Simulation summary

MnRu2Al [I4/mmm], -3% biaxial strain in the (001) plane; DFT-PBEsol; net moment: 0.00 μB/atom
CoNiCu [C2, no. 5], ε$_{biax}$ = -4.5% in the (010) plane, all other strains zero; DFT-PBEsol; net moment: 0.68 μB/atom
chromium nitride [I4/mmm, no. 139], (001) plane strained biaxially by -1.5%; DFT-PBEsol; net moment: 0.00 μB/atom
VPt$_3$Se$_8$ [P$\bar{3}$m1, no. 164], +1% [1$\bar{1}$00] uniaxial strain; optB86b-vdW; net moment: 0.14 μB/atom
Rh3FeO6 [Cmmm]; DFT (r2SCAN); net moment: 0.44 μB/atom
Fe$_2$PtPd [Cmmm, no. 65], at 8 GPa; DFT (LDA); net moment: 1.57 μB/atom
rutile-type cobalt(II) fluoride, (001) plane strained biaxially by -2.4%; DFT (r2SCAN); net moment: 0.00 μB/atom
MgNiFe4O8 [R3m], (0001)-plane biaxial strain: -2.4%; LAK (remark: not the ground state); net moment: 1.57 μB/atom; vs experimental value: MgNiFe4O8 (alloy, Fd-3m): saturation moment per atom = 0.2132 μB (nanostructure, 5 K, SQUID saturation magnetization)
AlScFe$_2$O$_6$ [R3, no. 146]; DFT-PBEsol; net moment: 0.00 μB/atom
IrCo$_3$ [P$\bar{6}$m2, no. 187]; DFT-PBEsol; net moment: 1.25 μB/atom
Fe$_3$NiB$_4$ [Pm, no. 6]; WC; net moment: 0.31 μB/atom
Mn$_3$Fe$_4$Co [C2/m, no. 12], -1% [100] uniaxial strain; DFT-PBEsol; net moment: 1.69 μB/atom
TaV$_2$MoSe$_6$ [R3, no. 146], (0001) plane strained biaxially by +2.25%; DFT-PBE (remark: doubtful: the smearing may have much effect on the result); net moment: 0.28 μB/atom
Ti$_6$VSiC$_4$ [P$\bar{6}$m2, no. 187]; SCAN; net moment: 0.10 μB/atom
chromium germanium telluride, two-dimensional crystal, both in-plane lattice constants changed by -1.2%; DFT (LDA); net moment: 0.60 μB/atom
Mn$_3$AgZn$_4$ [Cmmm, no. 65]; DFT-PBEsol; net moment: 1.10 μB/atom
TiNbCo6 [P-6m2]; revTPSS; net moment: 0.00 μB/atom
Mn$_4$GaAlB$_4$ [C2/m, no. 12], ε$_{biax}$ = +1.5% in the (010) plane, all other strains zero; DFT-PBE; net moment: 0.19 μB/atom
MoReTe$_4$ [P$\bar{6}$m2, no. 187], at 3 GPa; rev-vdW-DF2 (remark: doubtful); net moment: 0.01 μB/atom
TiAu [Pm$\bar{3}$m, no. 221], lattice parameters set to TiPt values; TPSS (remark: doubtful); net moment: 0.39 μB/atom
cementite (iron carbide), +2% [001] uniaxial strain; DFT-PBE; net moment: 1.43 μB/atom; vs experimental value: unstrained Fe3C (cementite, Pnma): saturation moment per atom = 1.2 μB (291 K, average per Fe atom at 18 C)
CoPd [P4/mmm, no. 123]; DFT-PBEsol; net moment: 1.11 μB/atom; vs experimental value: CoPd (Fm-3m): saturation moment per atom = 1.16 μB (extrapolated to 0 K and infinite field, magnetic induction)
murashkoite (iron monophosphide); PW91; net moment: 0.00 μB/atom
Cr$_4$Ru$_3$CoPb$_4$ [Imm2, no. 44]; DFT-PBE; net moment: 0.24 μB/atom
Ba$_4$MnNiO$_6$ [Cc, no. 9]; PBE+U; net moment: 0.25 μB/atom
SrTi$_3$O$_6$ [P4/mmm, no. 123]; DFT-PBEsol; net moment: 0.18 μB/atom
TaV$_2$MoS$_6$ [R3, no. 146]; DFT (r2SCAN) (remark: doubtful); net moment: 0.30 μB/atom
Ni$_3$Fe [Pmmn, no. 59], under +4.5% shear between [100] and [001]; DFT (r2SCAN); net moment: 1.25 μB/atom; vs experimental value: unstrained Ni3Fe (Cu3Au type, Pm-3m): saturation moment per atom = 1.2 μB (0 K, ordered state)
bcc cobalt; DFT-PBEsol; net moment: 1.73 μB/atom; vs experimental value: saturation moment per atom = 1.41 μB (bcc)
NiZr$_2$O$_5$ [Cmcm, no. 63]; PBE+U; net moment: 0.00 μB/atom
Ca$_2$VGe$_2$O$_8$ [P4bm, no. 100]; PBE+U; net moment: 0.08 μB/atom
La$_2$FeAlO$_6$ [P4/mmm, no. 123], at 20 GPa; DFT-PBEsol (remark: doubtful); net moment: 0.22 μB/atom